DFT results

Task: estimate the r2SCAN+D4 result for Ba₂SmInSe₅ (Cmc2₁).
Answer: cell volume per atom 30.4 Å³/atom
As measured, it has a volume of 29.67 Å³/atom (153 K, diffraction).

Q: What does vdW-DF-cx give for Fe2P-type Pt₂Ge?
A: The cell volume per atom is 15.3 Å³/atom.

Q: What does DFT (PBEsol) give for erlichmanite (osmium disulfide)?
A: The cell volume per atom is 14.7 Å³/atom.
In experiments on it, the volume is 14.79 Å³/atom (diffraction).

Task: estimate the DFT (r2SCAN) result for alpha-KLuW.
Answer: cell volume per atom 12.9 Å³/atom
Measurements on it find a volume of 12.85 Å³/atom (293 K, diffraction).

Task: estimate the RPBE result for M'-yttrium tantalate.
Answer: cell volume per atom 13.2 Å³/atom
As measured, it has a volume of 12.25 Å³/atom (diffraction).

Task: estimate the HSEsol result for BaCuSeF (P4/nmm).
Answer: cell volume per atom 19.8 Å³/atom

Task: estimate the DFT (r2SCAN) result for Li₃Al₂ (R-3m).
Answer: cell volume per atom 16.2 Å³/atom

Task: estimate the r2SCAN+rVV10 result for LaCOB (Cm).
Answer: cell volume per atom 12.8 Å³/atom
As measured, it has a volume of 13.01 Å³/atom (diffraction).

Task: estimate the vdW-DF-cx result for CsCuS₆ (P-1).
Answer: cell volume per atom 24.4 Å³/atom
Measurements on it find a volume of 25.24 Å³/atom (diffraction).

Task: estimate the PBE+U result for BaCoF4 (Cmc21).
Answer: cell volume per atom 15.7 Å³/atom
As measured, it has a volume of 15.11 Å³/atom (296 K, diffraction).

Task: estimate the DFT (PBEsol) result for CsCl-type nickel titanium.
Answer: cell volume per atom 13.1 Å³/atom
Experiment gives TiNi (P21/m) a volume of 13.69 Å³/atom (diffraction).

Q: What does HSEsol give for wolframite-type manganese molybdate?
A: The cell volume per atom is 11.1 Å³/atom.
In the lab, MnMoO4 (C2/m) shows a volume of 14.23 Å³/atom (diffraction).

Q: What does hybrid DFT (HSE06) give for rhodium sesquisulfide (Pbcn)?
A: The cell volume per atom is 15.4 Å³/atom.
When it is measured, the volume is 15.54 Å³/atom (diffraction).

Q: What does PBE+U give for CdI2-type ferrous iodide?
A: The cell volume per atom is 38.0 Å³/atom.

Q: What does RPBE give for PbCu₂O₂ (C2/c)?
A: The cell volume per atom is 16.7 Å³/atom.
In the lab, it shows a volume of 15.08 Å³/atom (diffraction).

Task: estimate the BLYP result for Sr2InNbO6 (P21/c).
Answer: cell volume per atom 14.2 Å³/atom
As measured, Sr2InNbO6 (P21/c) has a volume of 13.36 Å³/atom (diffraction).

Q: What does DFT (PBE) give for Cs2SnP2Se6 (P21/c)?
A: The cell volume per atom is 36.1 Å³/atom.
Measurements on Cs2SnP2Se6 (P21/c) find a volume of 32.97 Å³/atom (293 K, diffraction).

Q: What does vdW-DF2 give for Na2B8O13 (P21/c)?
A: The cell volume per atom is 10.9 Å³/atom.
Measurements on it find a volume of 10.60 Å³/atom (diffraction).

Q: What does vdW-DF-cx give for Zr2Co (I4/mcm)?
A: The cell volume per atom is 17.7 Å³/atom.
Measurements on it find a volume of 18.62 Å³/atom (diffraction).

Task: estimate the rev-vdW-DF2 result for Bi₃O₄Cl (C2/c).
Answer: cell volume per atom 18.8 Å³/atom
In the lab, it shows a volume of 18.66 Å³/atom (293 K, diffraction).

Q: What does AM05 give for erbium aluminum garnet (ErAG)?
A: The cell volume per atom is 10.6 Å³/atom.
Measurements on it find a volume of 10.72 Å³/atom (102 K, diffraction).

Task: estimate the PBE0 result for delafossite PdCrO₂.
Answer: cell volume per atom 11.2 Å³/atom

Task: estimate the HSEsol result for rock-salt SrTe (Fm-3m).
Answer: cell volume per atom 36.3 Å³/atom

Q: What does revPBE give for skutterudite iridium triantimonide?
A: The cell volume per atom is 26.2 Å³/atom.
As measured, it has a volume of 24.73 Å³/atom (diffraction).